Calculated properties

With HISS, we obtain for NiRhCo8Pt (space group Cm) (remark: doubtful: the run may have ended in a false, metastable or unconverged electronic or spin state) a magnetic moment of 1.64 μB per atom.
With r2SCAN, we obtain for Sb substituting for S (site 2 of 3) in BeY3CrS7 (space group P63) (1 in 14) (remark: not the ground state) a lattice constant a of 9.620 Å, a lattice constant c of 6.096 Å, a mean distance from the doped site to its 2 nearest neighbours of 2.715 Å and a change in volume per atom of 2.543 %.
Calculations on the (010) surface of NbPtGe (space group Pnma) (7.9 Å film) with HSE06 yield a calculated band gap of 0.00 eV. As measured, bulk NbPtGe (Pnma) has a band gap of 0 eV (metallic, no gap).
With r2SCAN, we obtain for the Al_Sc⁰ defect in ScAu2Al (space group Fm-3m, No. 225) (32-atom host supercell, chemical potentials taken from the elemental phases) a formation energy of 2.02 eV.
Calculations on Rh5Cu (space group C2/m) with MACE-MPA-0 (machine-learned potential) yield a volume of 13.8 Å³ per atom.
Calculations on Nb substituting for Hf (13-fold site) in Hf4RhZn (space group P4/mmm) (1 in 16) with HSE06 yield a density of states within about 0.4 eV of the Fermi level of 0.479 states/eV per atom.
With LDA, we obtain for IrSbTe (space group P213) a volume of 21.9 Å³ per atom.
With r2SCAN, we obtain for the Al_Ni defect in FePtNi2 (space group P4/mmm, No. 123) (site fraction 1/16) a density of states within about 0.4 eV of the Fermi level of 0.634 states/eV per atom, a spin polarisation near the Fermi level of -61.44 %, a net spin moment of the cell of 40.01 μB and a largest spin moment on one atom of 3.296 μB.